First-principles data

- YbReMnSb2 (#156): DFT (PBE) lattice constant a 3.973 Å, lattice constant c 8.438 Å, density 9.468 g/cm³, mean distance to the nearest neighbour 2.736 Å, shortest distance from Sb to its first shell of neighbours 2.651 Å, longest distance from Sb to its first shell of neighbours 2.740 Å
- SnSi3C2Ge2 (#8): DFT (PBE) lattice constant a 16.31 Å, lattice constant b 3.057 Å, lattice constant c 5.304 Å, density 4.705 g/cm³, mean distance to the nearest neighbour 2.089 Å, β of the conventional cell 96.59 °
- ScPb2NbO6 (#38): DFT (PBE) lattice constant a 8.110 Å, lattice constant b 5.889 Å, lattice constant c 6.023 Å, density 7.484 g/cm³, mean distance to the nearest neighbour 2.043 Å
- IrCo2Ga3 (#123), P = 6 GPa: DFT (PBEsol) lattice constant a 2.898 Å, lattice constant c 8.532 Å, density 12.03 g/cm³, mean distance to the nearest neighbour 2.471 Å, shortest distance from Ga to its first shell of neighbours 2.445 Å, longest distance from Ga to its first shell of neighbours 3.138 Å
- GeSi5N8 (Pm), +0.75% biaxial strain in the (001) plane: DFT (PBE) lattice constant a 7.773 Å, lattice constant b 2.977 Å, lattice constant c 7.724 Å, density 3.490 g/cm³, mean distance to the nearest neighbour 1.753 Å, shortest distance from Si to its first shell of neighbours 1.725 Å
- VCoNiSi6 (#107): DFT (PBE) lattice constant a 3.623 Å, lattice constant c 18.84 Å, density 4.526 g/cm³, mean distance to the nearest neighbour 2.342 Å, shortest distance from Ni to its first shell of neighbours 2.339 Å, longest distance from Ni to its first shell of neighbours 2.349 Å
- Fe3Co2Pt (#123), -2.25% (001) biaxial strain: DFT (PBEsol) lattice constant a 3.683 Å, lattice constant c 10.34 Å, density 11.38 g/cm³, mean distance to the nearest neighbour 2.495 Å, shortest distance from Co to its first shell of neighbours 2.428 Å, longest distance from Co to its first shell of neighbours 2.604 Å
- ordered In0.5Al0.5P (#115), -0.8% (001) biaxial strain: DFT (PBE) lattice constant a 4.011 Å, lattice constant c 5.774 Å, density 3.643 g/cm³, mean distance to the nearest neighbour 2.436 Å, shortest distance from P to its first shell of neighbours 2.398 Å, longest distance from P to its first shell of neighbours 2.548 Å
- ZrTiS2Se2, two-dimensional crystal, +1% uniaxial strain along the shortest lattice vector: DFT (PBEsol) lattice constant a 3.585 Å, lattice constant b 6.137 Å, mean distance to the nearest neighbour 2.486 Å, height between the outermost atoms 3.036 Å, shortest distance from S to its first shell of neighbours 2.422 Å, longest distance from S to its first shell of neighbours 2.512 Å
- Eu2Ru3Ge2Si3 (Ibam): PBE+U lattice constant a 10.04 Å, lattice constant b 12.35 Å, lattice constant c 5.752 Å
- β1-PdZn: DFT (PBEsol) lattice constant a 2.852 Å, lattice constant c 3.380 Å, density 10.38 g/cm³, mean distance to the nearest neighbour 2.631 Å; vs expt.: a = 2.899, c = 3.346 Å (diffraction)
- Co3NiSi4 (R3), +2.4% uniaxial strain along [0001]: DFT (LDA) lattice constant a 6.138 Å, lattice constant c 7.786 Å, density 6.821 g/cm³, mean distance to the nearest neighbour 2.292 Å, shortest distance from Ni to its first shell of neighbours 2.305 Å, longest distance from Ni to its first shell of neighbours 2.707 Å
- Zr2HfTiO8 (#1), +1% (100) biaxial strain: DFT (LDA) lattice constant a 4.965 Å, lattice constant b 5.139 Å, lattice constant c 5.234 Å, density 6.768 g/cm³, mean distance to the nearest neighbour 2.006 Å, longest distance from Zr to its first shell of neighbours 2.234 Å
- Eu3Ti2O7 (#139): PBE+U lattice constant a 3.940 Å, lattice constant c 20.40 Å; vs expt.: a = 3.899, c = 20.28 Å (Sr3Ti2O7 type)
- Sn2Si3CGe4 (#44), -1% (001) biaxial strain: DFT (r2SCAN) lattice constant a 3.840 Å, lattice constant b 3.898 Å, lattice constant c 28.22 Å, density 4.907 g/cm³, mean distance to the nearest neighbour 2.350 Å, shortest distance from C to its first shell of neighbours 2.115 Å
- CdPbSSe (#160): DFT (PBEsol) lattice constant a 4.076 Å, lattice constant c 19.92 Å, density 7.486 g/cm³, mean distance to the nearest neighbour 2.815 Å, shortest distance from S to its first shell of neighbours 2.733 Å, longest distance from S to its first shell of neighbours 2.959 Å
- MgZnSSe (P3m1): DFT (PBE) lattice constant a 4.033 Å, lattice constant c 6.640 Å, density 3.563 g/cm³, mean distance to the nearest neighbour 2.454 Å, shortest distance from S to its first shell of neighbours 2.434 Å, longest distance from S to its first shell of neighbours 2.469 Å
- CuNi3 (I4/mmm), at 6 GPa: DFT (PBEsol) lattice constant a 3.460 Å, lattice constant c 6.889 Å, density 9.650 g/cm³, mean distance to the nearest neighbour 2.441 Å
- KLi6BiO6 (R-3m), +1.5% uniaxial strain along [1-100]: DFT (PBE) lattice constant a 8.601 Å, lattice constant c 7.363 Å, density 4.118 g/cm³, mean distance to the nearest neighbour 2.061 Å, shortest distance from O to its first shell of neighbours 1.964 Å, longest distance from O to its first shell of neighbours 2.170 Å; vs expt.: unstrained KLi6BiO6 (R-3m): a = 8.416, c = 7.294 Å (293 K, diffraction)
- MoSiC2 (#156), -1.5% (0001) biaxial strain: DFT (r2SCAN) lattice constant a 3.070 Å, lattice constant c 11.09 Å, density 5.431 g/cm³, mean distance to the nearest neighbour 1.923 Å, shortest distance from Mo to its first shell of neighbours 1.993 Å, longest distance from Mo to its first shell of neighbours 2.126 Å
- ordered Mg0.25Zn0.75O (#156), uniaxially strained by -1% along [0001]: DFT (PBEsol) lattice constant a 3.262 Å, lattice constant c 10.26 Å, density 4.996 g/cm³, mean distance to the nearest neighbour 1.972 Å, shortest distance from Mg to its first shell of neighbours 1.961 Å, longest distance from Mg to its first shell of neighbours 1.982 Å
- wurtzite BeTe (P63mc): DFT (PBEsol) lattice constant a 3.953 Å, lattice constant c 6.528 Å, density 5.136 g/cm³, mean distance to the nearest neighbour 2.427 Å, shortest distance from Te to its first shell of neighbours 2.427 Å, longest distance from Te to its first shell of neighbours 2.438 Å; vs expt.: BeTe (zincblende, F-43m): density 5.09 g/cm³ (calculated density)
- SrHg (#221): DFT (PBEsol) lattice constant a 3.920 Å, density 7.943 g/cm³, mean distance to the nearest neighbour 3.395 Å; vs expt.: a = 3.93 Å (CsCl type)
- InAlO3 (#194): DFT (PBEsol) lattice constant a 3.256 Å, lattice constant c 11.91 Å, density 5.767 g/cm³, mean distance to the nearest neighbour 1.940 Å, shortest distance from O to its first shell of neighbours 1.880 Å, longest distance from O to its first shell of neighbours 1.884 Å
- ordered Ga0.5Al0.5N (#26): DFT (PBE) lattice constant a 3.173 Å, lattice constant b 5.487 Å, lattice constant c 5.142 Å, density 4.626 g/cm³, mean distance to the nearest neighbour 1.918 Å
- WMo2N3 (#164), uniaxially strained by -3% along [1-100]: DFT (PBEsol) lattice constant a 2.773 Å, lattice constant c 17.15 Å, density 11.91 g/cm³, mean distance to the nearest neighbour 2.149 Å, shortest distance from N to its first shell of neighbours 2.141 Å, longest distance from N to its first shell of neighbours 2.173 Å
- ordered W0.5Mo0.5S2 (#187): PBE+D3(BJ) lattice constant a 3.151 Å, lattice constant c 12.10 Å, density 6.513 g/cm³, mean distance to the nearest neighbour 2.403 Å
- ordered Cd0.2Zn0.8Se (#160): DFT (PBEsol) lattice constant a 4.044 Å, lattice constant c 49.87 Å, density 5.423 g/cm³, mean distance to the nearest neighbour 2.457 Å
- Na2CuF4 (#14), -1.5% (100) biaxial strain: DFT (PBEsol) lattice constant a 3.343 Å, lattice constant b 9.078 Å, lattice constant c 5.546 Å, density 3.664 g/cm³, mean distance to the nearest neighbour 2.013 Å, shortest distance from F to its first shell of neighbours 1.894 Å; vs expt.: Na2CuF4 (P21/c): a = 3.267 Å (single crystal, single-crystal X-ray diffraction, on the paper's own axes)
- ferroelectric orthorhombic hafnium dioxide, +1.5% (001) biaxial strain: DFT (PBEsol) lattice constant a 5.309 Å, lattice constant b 5.101 Å, lattice constant c 4.997 Å, density 10.33 g/cm³, mean distance to the nearest neighbour 2.080 Å, shortest distance from O to its first shell of neighbours 2.054 Å; vs expt.: unstrained HfO2 (tetragonal, P42/nmc): density 10 g/cm³
- LaCoAl4 (#51): DFT (PBEsol) lattice constant a 7.627 Å, lattice constant b 4.028 Å, lattice constant c 6.924 Å, density 4.774 g/cm³, mean distance to the nearest neighbour 2.535 Å; vs expt.: a = 7.701, b = 4.082, c = 7.023 Å (diffraction, on the paper's own axes), density 4.61 g/cm³ (orthorhombic)
- ordered Sb2Se0.5Te2.5 (#1): r2SCAN+D3(BJ) lattice constant a 4.237 Å, lattice constant b 7.338 Å, lattice constant c 10.51 Å, density 6.290 g/cm³, mean distance to the nearest neighbour 2.953 Å, shortest distance from Sb to its first shell of neighbours 2.759 Å